Calculated properties

Q: What does HISS give for Hf₃MnPd₁₂ (space group P4/mmm, #123) (sheared by +4.5% between the [001] and [110] axes) (remark: doubtful: the result may have an error that comes from the set-up or the analysis)?
A: The largest spin moment on one atom is 4.608 μB.

Q: What does DFT-PBEsol give for a sheet of AmOBr (+0.75% biaxial strain in its plane)?
A: The largest spin moment on one atom is 5.314 μB, the energy relative to the unstrained cell is 0.888 meV/atom and the mean in-plane stress, positive in tension is 0.723 N/m.

Q: What does DFT (LDA) give for MnPdSeS₃ (space group Cm, #8) (under uniaxial strain of +0.8% in the [010] direction)?
A: The largest spin moment on one atom is 2.652 μB.

Task: estimate the DFT-r2SCAN result for VAl₄ (space group Im3̄m, #229).
Answer: largest spin moment on one atom 0.812 μB, Poisson's ratio (Hill average) 0.250, longitudinal speed of sound in a polycrystal 7.330 km/s, transverse speed of sound in a polycrystal 4.234 km/s and elastic Debye temperature 516.7 K

Task: estimate the r²SCAN+rVV10 result for Mn₂CrSnS₆ (space group R3, #146).
Answer: largest spin moment on one atom 4.193 μB

Task: estimate the AK13 result for Ag₂CoSnS₄ (space group I4̄, #82).
Answer: largest spin moment on one atom 2.417 μB

Q: What does DFT-PBEsol give for AgFeI₄ (space group C2, #5)?
A: The largest spin moment on one atom is 3.431 μB.

Q: What does DFT-PBEsol give for Rb₂NaFeBr₆ (space group Immm, #71) (moments aligned in the same direction)?
A: The largest spin moment on one atom is 3.770 μB.

Task: estimate the DFT-r2SCAN result for Mn3STe2 (space group Imm2) (remark: not the ground state).
Answer: largest spin moment on one atom 4.492 μB

Task: estimate the DFT-PBEsol result for HoSb₂O₄Cl (space group P4/mmm, #123).
Answer: largest spin moment on one atom 3.846 μB

Q: What does r²SCAN+D3(BJ) give for Cs4IrS4 (space group C2/m) (+3% uniaxial strain along [100]) (remark: not the ground state)?
A: The largest spin moment on one atom is 1.371 μB, the energy relative to the unstrained cell is 1.340 meV/atom and the uniaxial stress, positive in tension is 0.411 GPa.

Task: estimate the DFT-HSE06 result for Sr₃RuO₆ (space group C2/m, #12) (under uniaxial strain of -1.5% in the [100] direction, other dimensions fixed).
Answer: largest spin moment on one atom 1.444 μB

Task: estimate the DFT-HSE06 result for CuBr₂ (space group Pa3̄, #205) (remark: doubtful).
Answer: largest spin moment on one atom 0.392 μB
Experiment gives CuBr2 (C2/m) an ordered moment of 0.39 μB (for Cu, at 1.8 K, by neutron diffraction, on a powder).

Task: estimate the r²SCAN+rVV10 result for TlCrO₂Cl₂ (space group Pmm2, #25) (spin-polarized, FM).
Answer: largest spin moment on one atom 2.622 μB

Task: estimate the mTASK result for GdOH (space group R3̄m, #166) (biaxially strained by -1.5% in the (0001) plane).
Answer: largest spin moment on one atom 6.771 μB

Q: What does SCAN0 give for CuFeBr2I2 (space group P1) (+2% biaxial strain in the (010) plane, other dimensions held)?
A: The largest spin moment on one atom is 3.979 μB.

Task: estimate the DFT-r2SCAN result for CrAuSe₄ (space group P2/m, #10) (collinear up-up-down state).
Answer: largest spin moment on one atom 2.773 μB and energy relative to the parallel start -14.20 meV per Cr atom

Task: estimate the DFT-HSE06 result for Sn2MnSe3S3 (space group Cm).
Answer: largest spin moment on one atom 3.784 μB

Task: estimate the PBEsol+SOC result for Rb₂LiCrI₆ (space group P3̄m1, #164).
Answer: largest spin moment on one atom 3.023 μB and largest orbital moment on one atom, in size 0.078 μB

Task: estimate the DFT-HSE06 result for VW3O8 (space group Immm).
Answer: largest spin moment on one atom 1.803 μB

Task: estimate the DFT-r2SCAN result for CrAlF₆ (space group P4/mmm, #123) (collinear up-up-down state).
Answer: largest spin moment on one atom 2.346 μB and energy relative to the parallel start -22.70 meV per Cr atom

Q: What does DFT (LDA) give for FePd₃B₄ (space group Pmm2, #25) (moments aligned in the same direction)?
A: The largest spin moment on one atom is 1.025 μB.

Q: What does DFT-HSE06 give for CrAsSe (space group Pca2₁, #29) (AFM ↑↓↑↓)?
A: The largest spin moment on one atom is 3.121 μB and the energy relative to the parallel start is 95.23 meV per Cr atom.

Task: estimate the SOGGA result for ZnMnAsO (space group P4/nmm, #129) (moments aligned in the same direction).
Answer: largest spin moment on one atom 3.818 μB